DFT results

kotulskite (palladium monotelluride) (P6_3/mmc), under uniaxial strain of -1.2% in the [1-100] direction / r²SCAN+rVV10 / electronic DOS in a window of about ±0.2 eV centered on the Fermi energy: 0.507 states/eV per atom / ⟨vF⟩: 5.809 10⁵ m/s / ΔE vs. the undeformed cell: 0.544 meV/atom / stress along the uniaxial loading direction (positive for tension): -0.683 GPa
MoOBr2I2 (C2/m), -0.75% (001) biaxial strain / rVV10 / electronic DOS in a window of about ±0.2 eV centered on the Fermi energy: 0.367 states/eV per atom / ΔE vs. the undeformed cell: 1.424 meV/atom / average in-plane stress (tensile positive): -1.050 GPa
Ba2ZrTaO6 (Fm-3m) / TPSS / electronic DOS in a window of about ±0.2 eV centered on the Fermi energy: 0.197 states/eV per atom
NbV2Rh3 (P4/mmm) / rVV10 / electronic DOS in a window of about ±0.2 eV centered on the Fermi energy: 1.091 states/eV per atom
Si5C2Ge3 (R3m), external pressure of 6 GPa / DFT-PBEsol / electronic DOS in a window of about ±0.2 eV centered on the Fermi energy: 0.200 states/eV per atom
fct CoPt, under uniaxial strain of -1% in the [001] direction / revTPSS / electronic DOS in a window of about ±0.2 eV centered on the Fermi energy: 0.943 states/eV per atom / ⟨vF⟩: 4.189 10⁵ m/s / degree of spin polarisation around EF: -58.99 % / maximum spin magnetic moment on a single atom: 1.910 μB / ΔE vs. the undeformed cell: 0.921 meV/atom / stress along the uniaxial loading direction (positive for tension): -2.304 GPa [observed: CoPt (P4/mmm): ordered moment = 1.7 μB (for Co, on a powder)]
YRuP (P-62m) / optB88-vdW / electronic DOS in a window of about ±0.2 eV centered on the Fermi energy: 0.292 states/eV per atom
AgRhSe2 (R-3m) / TM / electronic DOS in a window of about ±0.2 eV centered on the Fermi energy: 0.238 states/eV per atom / ⟨vF⟩: 2.824 10⁵ m/s
Ag2Al3 (I4/mmm), with the lattice vectors of Ru2Al3 / DFT-PBEsol / electronic DOS in a window of about ±0.2 eV centered on the Fermi energy: 0.406 states/eV per atom / free-carrier plasma energy averaged over all directions: 8.197 eV / unscreened plasma energy in the basal plane: 8.747 eV / ħω_p,c: 6.970 eV / orientationally averaged ρλ figure of merit: 7.162 10⁻¹⁶ Ω m² / ρλ perpendicular to the c-axis: 6.557 10⁻¹⁶ Ω m²
SrRu2GeAs (I4mm) / HISS / electronic DOS in a window of about ±0.2 eV centered on the Fermi energy: 0.324 states/eV per atom
GdSnAl3 (I4mm) / LDA+U / electronic DOS in a window of about ±0.2 eV centered on the Fermi energy: 0.597 states/eV per atom / degree of spin polarisation around EF: 16.74 % / maximum spin magnetic moment on a single atom: 6.966 μB
B20 nickel monosilicide (P2_13), under uniaxial strain of +1.2% in the [001] direction / DFT-PBEsol / electronic DOS in a window of about ±0.2 eV centered on the Fermi energy: 0.332 states/eV per atom / ΔE vs. the undeformed cell: 0.635 meV/atom / stress along the uniaxial loading direction (positive for tension): 1.209 GPa
AuIn2 (Fm-3m) / r²SCAN-L / electronic DOS in a window of about ±0.2 eV centered on the Fermi energy: 0.354 states/eV per atom / ⟨vF⟩: 11.60 10⁵ m/s
TiNb2 (Fd-3m) / DFT-PBEsol / electronic DOS in a window of about ±0.2 eV centered on the Fermi energy: 2.032 states/eV per atom / free-carrier plasma energy averaged over all directions: 4.391 eV / orientationally averaged ρλ figure of merit: 6.727 10⁻¹⁶ Ω m²
Nb5Cr (Cmmm), -3.6% (010) biaxial strain / DFT (r2SCAN) (remark: doubtful: the average over energy may be far from the value at the Fermi level itself, and can even change the other way) / electronic DOS in a window of about ±0.2 eV centered on the Fermi energy: 1.189 states/eV per atom
W2MoPt (Pmmm) / optB88-vdW / electronic DOS in a window of about ±0.2 eV centered on the Fermi energy: 0.876 states/eV per atom / ⟨vF⟩: 4.021 10⁵ m/s
VMoIrRh (Pmmm) / DFT (r2SCAN) / electronic DOS in a window of about ±0.2 eV centered on the Fermi energy: 0.811 states/eV per atom / ⟨vF⟩: 5.220 10⁵ m/s / free-carrier plasma energy averaged over all directions: 7.233 eV / orientationally averaged ρλ figure of merit: 6.077 10⁻¹⁶ Ω m²
Rh5Zn (P4/mmm) / DFT (LDA) / electronic DOS in a window of about ±0.2 eV centered on the Fermi energy: 1.191 states/eV per atom
HfCr2N (P4/nmm), with the lattice vectors of HfV2N / optB88-vdW / electronic DOS in a window of about ±0.2 eV centered on the Fermi energy: 0.662 states/eV per atom
Ti3Se (R-3c) / PBEsol+U / electronic DOS in a window of about ±0.2 eV centered on the Fermi energy: 1.303 states/eV per atom
Si2CGe (Pmn21), +1.2% uniaxial strain along [010] / DFT-PBEsol / electronic DOS in a window of about ±0.2 eV centered on the Fermi energy: 0.181 states/eV per atom / ΔE vs. the undeformed cell: 1.192 meV/atom / stress along the uniaxial loading direction (positive for tension): 1.550 GPa
rock-salt tantalum carbide (Fm-3m), sheared by +1.5% between the [001] and [110] axes / DFT-PBEsol / electronic DOS in a window of about ±0.2 eV centered on the Fermi energy: 0.310 states/eV per atom / ⟨vF⟩: 9.520 10⁵ m/s / free-carrier plasma energy averaged over all directions: 8.314 eV / orientationally averaged ρλ figure of merit: 6.919 10⁻¹⁶ Ω m² / ΔE vs. the undeformed cell: 1.521 meV/atom / stress in shear: 2.968 GPa [observed: unstrained TaC (Fm-3m): plasma energy = 7.9 eV (fit to optical phase data)]
Al5As2Sb3 (R-3m), -2% (11-20) biaxial strain / DFT (r2SCAN) / electronic DOS in a window of about ±0.2 eV centered on the Fermi energy: 0.379 states/eV per atom / average in-plane stress (tensile positive): -2.442 GPa
BaAg2GaS4 (I-42m) / vdW-DF3-opt2 / electronic DOS in a window of about ±0.2 eV centered on the Fermi energy: 0.381 states/eV per atom